Calculated properties

PbSn₄Se₅ [No. 12], +2.4% biaxial strain in the (001) plane by r²SCAN -> a 14.53 Å, unit cell dimension b 4.381 Å, c-axis lattice parameter 10.31 Å, volumetric mass density 6.259 g/cm³, mean nearest-neighbour (NN) spacing 3.008 Å, min. Pb–1NN distance 3.070 Å
RuAl₂ [No. 70], +3.6% uniaxial strain along [010] by HSE -> a 4.667 Å, unit cell dimension b 8.253 Å, c-axis lattice parameter 8.695 Å, volumetric mass density 6.151 g/cm³, mean nearest-neighbour (NN) spacing 2.552 Å, min. Ru–1NN distance 2.552 Å; vs measured: RuAl2 (Fddd): a = 4.716, b = 8.011, c = 8.788 Å (powder, X-ray Rietveld refinement, on the paper's own axes); unstrained RuAl2 (Fddd): density 6.206 g/cm³ (X-ray)
Ta₂Ni₅Pd₅ [No. 47], -2% uniaxial strain along [010] by r²SCAN -> a 3.749 Å, unit cell dimension b 3.772 Å, c-axis lattice parameter 11.39 Å, volumetric mass density 12.25 g/cm³, mean nearest-neighbour (NN) spacing 2.628 Å, min. Ta–1NN distance 2.570 Å
Ti₄InPbN₂ [No. 187], -3.6% biaxial strain in the (0001) plane by r²SCAN -> a 3.054 Å, c-axis lattice parameter 14.18 Å, volumetric mass density 7.852 g/cm³, mean nearest-neighbour (NN) spacing 2.315 Å, min. N–1NN distance 2.083 Å, largest N–ligand distance in the first coordination shell 2.107 Å
CB₄Cl₆O [No. 160], at 1.5 GPa by HSE06+D3 -> a 10.69 Å, c-axis lattice parameter 7.243 Å, volumetric mass density 1.973 g/cm³, mean nearest-neighbour (NN) spacing 1.608 Å, min. B–1NN distance 1.496 Å, largest B–ligand distance in the first coordination shell 1.744 Å; vs measured: CB4Cl6O (R3m) at ambient pressure: a = 11.15, c = 7.586 Å (292 K, diffraction)
YAlCl₆ [No. 5] by HSE06+D3 -> a 6.442 Å, unit cell dimension b 11.16 Å, c-axis lattice parameter 6.411 Å, volumetric mass density 2.516 g/cm³, mean nearest-neighbour (NN) spacing 2.369 Å, β (conventional cell) 109.8 °
Y2MnNi4P3 [P-4m2] by GGA-PBEsol -> a 3.828 Å, c-axis lattice parameter 9.483 Å, volumetric mass density 6.698 g/cm³, mean nearest-neighbour (NN) spacing 2.383 Å
Mo₂Re₂S₇Se [No. 156], at 2 GPa by r²SCAN+D3(BJ) -> a 3.164 Å, c-axis lattice parameter 24.04 Å, volumetric mass density 6.913 g/cm³, mean nearest-neighbour (NN) spacing 2.399 Å